Calculated properties

MACE-MPA-0 (machine-learned potential) gives intermetallic Ag5Al7 in #38 a volume per atom of 17 Å³ per atom. GLLB-SC gives monochlorogermane (GeH3Cl) in #36 (at 1 gigapascals) (remark: doubtful) a mh* (harmonic average over directions) of 1.454 m₀. HSE06 predicts that Sc5Cu4Al in P4/mmm (+1.5% uniaxial strain along [100]) has a D(E) averaged from about 0.2 eV below to about 0.2 eV above EF of 0.543 states/eV per atom, an elastic strain energy of 1.002 meV/atom and a uniaxial normal stress (compression negative) of 1.195 GPa. HSE06 gives CuGaSi2O6 in R3 (-2% biaxial strain in the (0001) plane) a volume per atom of 9 Å³ per atom. r2SCAN gives chalcopyrite AgAlS2 in I-42d a ΔHf of -0.9 eV per atom. HSE06 predicts that KCuC2N2 in #166 has a density of 1.747 g/cm^3, an avg. NN distance rNN of 1.569 Å, a lattice constant c of 26.78 Å and an average of the 2 shortest interatomic distances from the Cu site of 1.859 Å. Measurements on KCuC2N2 (P21/c) find a density of 2.38 g/cm³. BEEF-vdW gives the platinum thallium fluoride PtTl2F6 in #164 an elastic modulus C33 of 22.81 GPa, an elastic modulus C44 of 4.46 GPa, a Hill-averaged Poisson ratio of 0.354, a polycrystalline P-wave velocity of 1.922 km/s, a transverse acoustic velocity vT in polycrystalline form of 0.915 km/s and a Debye temperature from elastic constants of 114.9 K. HSE06 gives Ba3In2O6 in I4/mmm (+1.5% uniaxial strain along [100], other dimensions held) a computed electronic band gap of 2.0 eV. Experimentally, unstrained Ba3In2O6 (tetragonal, I4/mmm) has a band gap of 2.8 eV (powder). HSE06 gives the magnesium beryllium zinc sulfide MgBe2Zn2S5 in #160 (R3m site ordering, fraction of unlike pairs = 20%) a volume per atom of 18 Å³ per atom. r2SCAN gives MgCdGe2O4 in #25 a volume per atom of 15 Å³ per atom. HSE06 predicts that intermetallic Pt2Co5Cu in #65 has a computed electronic band gap of 0.0 eV. r2SCAN gives Zr4CrAlN2 in P-6m2 (remark: doubtful) a D(E) averaged from about 0.2 eV below to about 0.2 eV above EF of 0.993 states/eV per atom. EAM (force field) predicts that Fe4CoNi15 in P4/mmm (at 6 GPa) has a volume per atom of 11 Å³ per atom. EAM (force field) predicts that Fe3Co2Pt in P-3m1 has a lowest zone-center optical phonon frequency (negative if imaginary) of 120.9 cm^-1. HSE06+D3(BJ) predicts that C3H6N10Te3 in #1 (at 2 gigapascals) (remark: doubtful) has a computed electronic band gap of 0.4 eV. HSE06 gives Pr2HfN2S2 in #139 a net magnetic moment μ of 0.6 Bohr magnetons per atom. PBEsol predicts that ordered Sc0.625Ga0.375N in #10 has a ΔHf of -1.3 eV per atom. PBE0 gives the lead cadmium tin sulfide Pb2CdSnS4 in #99 (under biaxial strain of +0.5% in the (001) plane) a computed lowest direct band-gap energy E_dir of 1.072 eV. PET-OMat-S (machine-learned potential) gives the yttrium manganese zirconium sulfide Y2MnZrS6 in #146 a Hill-averaged shear modulus GH of 23.02 GPa, an E_VRH of 61.73 GPa, an elastic modulus C11 of 100.8 GPa, an elastic modulus C12 of 61.11 GPa, an elastic modulus C13 of 44.41 GPa and an elastic modulus C33 of 86.51 GPa. PBEsol gives Be2BO3H in #167 (+3% biaxial strain parallel to (0001), zero out-of-plane strain) a mh* (harmonic average over directions) of 1.518 m₀, an elastic strain energy of 21.48 meV/atom and a mean biaxial stress (tension positive) of 11.65 GPa. PBEsol predicts that Zr3C2N in #71 has a volume per atom of 12 Å³ per atom. r2SCAN gives the chromium rhodium arsenide CrRhAs in #189 (↑↑↓) a D(E) averaged from about 0.2 eV below to about 0.2 eV above EF of 0.494 states/eV per atom, a degree of spin polarisation around EF of -5.14 %, a maximum atom-resolved spin moment of 3.354 μB and a relative energy (ferromagnetic start = 0) of 37.36 meV per Cr atom. When CrRhAs (P-62m) is measured, the ordered moment is 2.21 μB (for Cr, 3.5 K, neutron powder diffraction). HSE06+D3 predicts that Ti3Br2Cl4 in #156 has a density of 3.987 g/cm^3, an avg. NN distance rNN of 2.486 Å, a cell length a of 3.283 Å, a lattice constant c of 19.86 Å and an average of the 6 shortest interatomic distances from the Ti site of 2.487 Å. mBJ predicts that SrCaSiO4 in Cmcm has a computed electronic band gap of 5.9 eV.